DFT results

At the DFT-PBE level, Ga₄TeSeS₂ (Pm, no. 6) shows a density of 4.206 g/cm³, a mean distance to the nearest neighbour of 2.410 Å, a lattice constant a of 5.997 Å, a lattice constant b of 3.891 Å, a lattice constant c of 9.300 Å and a β of the conventional cell of 91.14 °.
At the DFT-PBEsol level, t-lanthanum vanadate shows a density of 4.696 g/cm³, a mean distance to the nearest neighbour of 1.837 Å, a lattice constant a of 7.437 Å, a lattice constant c of 6.492 Å and a mean distance from La to its 8 nearest neighbours of 2.492 Å. As measured, LaVO4 (I41/amd) has a = 7.458, c = 6.542 Å (X-ray diffraction).
At the DFT-PBE level, luzonite-type InGa₃N₄ shows a density of 6.193 g/cm³, a mean distance to the nearest neighbour of 2.006 Å, a lattice constant a of 4.671 Å, a mean distance from Ga to its 4 nearest neighbours of 1.988 Å and a mean distance from In to its 4 nearest neighbours of 2.135 Å.
At the DFT (LDA) level, scandium aluminate (R3c, no. 161) shows a density of 4.193 g/cm³, a mean distance to the nearest neighbour of 1.898 Å, a lattice constant a of 5.031 Å, a lattice constant c of 13.00 Å and a mean distance from Sc to its 6 nearest neighbours of 2.111 Å. Experiment gives ScAlO3 (perovskite, Pnma) a density of 4.28 g/cm³.
According to r²SCAN+rVV10, Al₅BN₆ (P6̄2m, no. 189) has a density of 2.708 g/cm³, a mean distance to the nearest neighbour of 1.685 Å, a lattice constant a of 5.238 Å, a lattice constant c of 5.929 Å, a mean distance from B to its 3 nearest neighbours of 1.517 Å and a mean distance from Al to its 3 nearest neighbours of 1.796 Å.
At the DFT-PBE level, Sc₃InGaN₅ (Cm, no. 8) shows a density of 5.619 g/cm³, a mean distance to the nearest neighbour of 2.188 Å, a lattice constant a of 10.07 Å, a lattice constant b of 4.539 Å, a lattice constant c of 7.086 Å and a β of the conventional cell of 134.7 °.
At the DFT-PBEsol level, CsRbW4O12 (F-43m) shows a density of 6.892 g/cm³, a mean distance to the nearest neighbour of 2.077 Å, a lattice constant a of 10.34 Å, a mean distance from Cs to its 6 nearest neighbours of 3.257 Å and a mean distance from Rb to its 6 nearest neighbours of 3.248 Å.
According to DFT-PBEsol, Si₄Sn₃Ge (Pm, no. 6) has a density of 4.410 g/cm³, a mean distance to the nearest neighbour of 2.470 Å, a lattice constant a of 7.209 Å, a lattice constant b of 4.163 Å, a lattice constant c of 13.79 Å and a β of the conventional cell of 100.0 °.
At the DFT-PBE level, AuGaGeTe₂Se₂ (C2, no. 5) shows a density of 6.151 g/cm³, a mean distance to the nearest neighbour of 2.543 Å, a lattice constant a of 8.315 Å, a lattice constant b of 11.30 Å, a lattice constant c of 5.907 Å and a β of the conventional cell of 132.9 °.
According to DFT (LDA), CsKH₂F₄ (I422, no. 97) has a density of 3.518 g/cm³, a mean distance to the nearest neighbour of 1.570 Å, a lattice constant a of 5.758 Å, a lattice constant c of 7.117 Å, a mean distance from K to its 8 nearest neighbours of 2.847 Å and a mean distance from Cs to its 8 nearest neighbours of 2.847 Å.
At the DFT-PBEsol level, Y₂Sc₄InGaN₈ (Pm, no. 6) shows a density of 5.699 g/cm³, a mean distance to the nearest neighbour of 2.247 Å, a lattice constant a of 5.631 Å, a lattice constant b of 3.250 Å, a lattice constant c of 10.58 Å and a β of the conventional cell of 100.2 °.
At the DFT-PBE level, PtPdCo₂Si₃Ge (Pm, no. 6) shows a density of 8.661 g/cm³, a mean distance to the nearest neighbour of 2.350 Å, a lattice constant a of 5.339 Å, a lattice constant b of 3.446 Å, a lattice constant c of 6.005 Å and a β of the conventional cell of 90.80 °.
At the DFT-PBE level, TaVB₄ (Immm, no. 71) shows a density of 8.825 g/cm³, a mean distance to the nearest neighbour of 1.963 Å, a lattice constant a of 3.054 Å, a lattice constant b of 5.286 Å, a lattice constant c of 6.413 Å and a mean distance from Ta to its 12 nearest neighbours of 2.387 Å.
At the DFT-PBEsol level, Fe₂Co₂NiPt₃ (I4mm, no. 107) shows a density of 14.45 g/cm³, a mean distance to the nearest neighbour of 2.530 Å, a lattice constant a of 3.714 Å, a lattice constant c of 14.56 Å, a mean distance from Ni to its 12 nearest neighbours of 2.648 Å and a mean distance from Pt to its 12 nearest neighbours of 2.655 Å.
At the DFT-PBE level, In2Al2AsPSb2 (Pm) shows a density of 4.523 g/cm³, a mean distance to the nearest neighbour of 2.537 Å, a mean distance from As to its 4 nearest neighbours of 2.630 Å and a mean distance from P to its 4 nearest neighbours of 2.569 Å.
According to DFT-PBEsol, SiC2O6 (C222) has a density of 2.785 g/cm³, a mean distance to the nearest neighbour of 1.397 Å, a lattice constant a of 4.359 Å, a lattice constant b of 8.118 Å, a lattice constant c of 4.990 Å and a mean distance from C to its 4 nearest neighbours of 1.385 Å.
According to DFT-PBEsol, SnGe3S5Se3 (Cm) has a density of 4.763 g/cm³, a mean distance to the nearest neighbour of 2.465 Å, a lattice constant a of 12.16 Å, a lattice constant b of 7.121 Å, a lattice constant c of 7.143 Å and a β of the conventional cell of 124.2 °.
At the DFT-PBE level, MoW2C3 (R32) shows a density of 13.21 g/cm³, a mean distance to the nearest neighbour of 2.200 Å, a lattice constant a of 5.054 Å, a lattice constant c of 8.517 Å, a mean distance from W to its 6 nearest neighbours of 2.201 Å and a mean distance from Mo to its 6 nearest neighbours of 2.206 Å.
According to PBE+D3(BJ), SnSiGe₂S₄Se₄ (Pm, no. 6) has a density of 4.779 g/cm³, a mean distance to the nearest neighbour of 2.459 Å, a lattice constant a of 6.150 Å, a lattice constant b of 3.517 Å, a lattice constant c of 11.82 Å and a β of the conventional cell of 90.18 °.
At the DFT-r2SCAN level, In4Al2P3As3 (Cm) shows a density of 4.575 g/cm³, a mean distance to the nearest neighbour of 2.481 Å, a lattice constant a of 21.53 Å, a lattice constant b of 4.141 Å, a lattice constant c of 7.178 Å and a β of the conventional cell of 109.5 °.
At the DFT-PBE level, In₂Ga₂AlSb₃As₂ (Cm, no. 8) shows a density of 5.074 g/cm³, a mean distance to the nearest neighbour of 2.595 Å, a lattice constant a of 14.54 Å, a lattice constant b of 4.391 Å, a lattice constant c of 10.76 Å and a β of the conventional cell of 119.7 °.
According to DFT-PBE, ScInN₂ (P4/mmm, no. 123) has a density of 6.334 g/cm³, a mean distance to the nearest neighbour of 2.299 Å, a mean distance from Sc to its 6 nearest neighbours of 2.309 Å and a mean distance from In to its 6 nearest neighbours of 2.309 Å.
According to DFT-PBEsol, AgCuAl4 (Cmme) has a density of 4.841 g/cm³, a mean distance to the nearest neighbour of 2.576 Å, a lattice constant a of 5.094 Å, a lattice constant b of 8.623 Å, a lattice constant c of 8.725 Å and a mean distance from Ag to its 10 nearest neighbours of 2.692 Å.
At the DFT-r2SCAN level, BaPbHfZrO6 (Pmmm) shows a density of 8.140 g/cm³, a mean distance to the nearest neighbour of 2.253 Å, a lattice constant a of 4.170 Å, a lattice constant b of 5.894 Å, a lattice constant c of 5.895 Å and a mean distance from Hf to its 6 nearest neighbours of 2.079 Å.
According to DFT-PBE, Cs₂NaAgF₆ (I4/mmm, no. 139) has a density of 4.452 g/cm³, a mean distance to the nearest neighbour of 2.280 Å, a lattice constant a of 6.235 Å, a lattice constant c of 9.798 Å, a mean distance from Ag to its 4 nearest neighbours of 1.964 Å and a mean distance from Na to its 4 nearest neighbours of 2.345 Å.
At the DFT-PBE level, MgBe3O4 (Cm) shows a density of 2.893 g/cm³, a mean distance to the nearest neighbour of 1.685 Å, a lattice constant a of 10.43 Å, a lattice constant b of 2.855 Å, a lattice constant c of 5.007 Å and a β of the conventional cell of 117.4 °.
At the DFT-PBE level, In₅Ga₃Al₂As₁₀ (Pm, no. 6) shows a density of 4.954 g/cm³, a mean distance to the nearest neighbour of 2.543 Å, a lattice constant a of 7.319 Å, a lattice constant b of 4.218 Å, a lattice constant c of 17.40 Å and a β of the conventional cell of 98.17 °.
At the DFT-PBE level, Tl2Ti2AsPSe10 (Cm) shows a density of 4.755 g/cm³, a mean distance to the nearest neighbour of 2.450 Å, a lattice constant a of 19.23 Å, a lattice constant b of 7.411 Å, a lattice constant c of 6.985 Å and a β of the conventional cell of 100.8 °.
According to DFT-PBEsol, Cs₂PbSnI₆ (P4/mmm, no. 123) has a density of 4.751 g/cm³, a mean distance to the nearest neighbour of 3.333 Å, a lattice constant a of 6.178 Å, a lattice constant c of 12.39 Å and a mean distance from I to its 2 nearest neighbours of 3.092 Å.
According to DFT-r2SCAN, SnPb₃Se₄ (Pm3̄m, no. 221) has a density of 7.569 g/cm³, a mean distance to the nearest neighbour of 3.071 Å, a lattice constant a of 6.142 Å, a mean distance from Pb to its 6 nearest neighbours of 3.071 Å and a mean distance from Sn to its 6 nearest neighbours of 3.071 Å.
At the DFT-PBE level, Ni₄Pt₂Si₃ (Amm2, no. 38) shows a density of 10.25 g/cm³, a mean distance to the nearest neighbour of 2.340 Å, a lattice constant a of 3.320 Å, a lattice constant b of 11.06 Å, a lattice constant c of 6.258 Å and a mean distance from Ni to its 4 nearest neighbours of 2.416 Å.
According to DFT-PBEsol, In₂AlGaO₆ (R3, no. 146) has a density of 6.439 g/cm³, a mean distance to the nearest neighbour of 1.977 Å, a lattice constant a of 5.236 Å, a lattice constant c of 13.76 Å, a mean distance from Ga to its 6 nearest neighbours of 2.035 Å and a mean distance from Al to its 6 nearest neighbours of 1.949 Å.